Simulation summary

| Formula | Space group | Case | expt. | Functional | Remark | Result |
|---|---|---|---|---|---|---|
| C10H24Cu2N4O8 | P-1, triclinic | - | - | rVV10 | not the ground state; without LO-TO splitting | highest zone-center phonon frequency 3083 cm-1 |
| InAl5P3Sb3 | P3m1 | -0.8% biaxial strain in the (0001) plane | - | r2SCAN | - | lattice constant a 4.116 Å; lattice constant c 20.66 Å; density 3.877 g/cm³; mean distance to the nearest neighbour 2.480 Å; shortest distance from In to its first shell of neighbours 2.547 Å; longest distance from In to its first shell of neighbours 2.702 Å |
| C10H4N2S2 | P-1, triclinic | under an applied pressure of 4 GPa | C10H4N2S2 (P-1) at ambient pressure: volume 12.78 Å³/atom (173 K, diffraction) | r2SCAN+D3(BJ) | - | volume 10 Å³/atom |
| K2TiBr6 | I4/m, tetragonal | - | K2TiBr6 (phase not stated): formation enthalpy -1493 kJ/mol | PBEsol | - | formation energy -1.6 eV/atom |
| In3Sb2Te | P63/mmc, hexagonal | - | - | PBEsol | - | density of states within about 0.4 eV of the Fermi level 0.455 states/eV per atom |
| ScInTe2 | R-3m | - | - | PBEsol | - | lowest optical phonon at the zone centre (negative if imaginary) 59.98 cm⁻¹ |
| TiMoCo6 | P4/mmm, tetragonal | P4/mmm configuration, 67% heteroatomic pairs | - | r2SCAN | - | density 9.265 g/cm³; mean distance to the nearest neighbour 2.495 Å |
| Ca4ZnS5 | R-3m, rhombohedral | - | - | HSE06 | - | calculated smallest direct gap 3.866 eV |
| CuGaSnSe4 | Imma, orthorhombic | - | - | PET-OMat-S (machine-learned potential) | - | shear modulus (Hill average) 23.37 GPa; Young's modulus (Hill average) 61.90 GPa; Poisson's ratio (Hill average) 0.324; longitudinal speed of sound in a polycrystal 3.950 km/s; transverse speed of sound in a polycrystal 2.015 km/s; elastic Debye temperature 235.0 K |
| CaFe7O12 | Im-3 | on the lattice of CaZn7O12 | - | HSE06 | - | largest spin moment on one atom 4.140 μB |
| Cu8Sn | I4/mmm, tetragonal | - | - | LDA | - | density of states within about 0.2 eV of the Fermi level 0.295 states/eV per atom |
| 3R-TaSe2 | - | under an applied pressure of 8 GPa | TaSe2 (R3m) at ambient pressure: band gap 0 eV (a metal, no gap) | HSE06+D3(BJ) | - | calculated band gap 0.0 eV |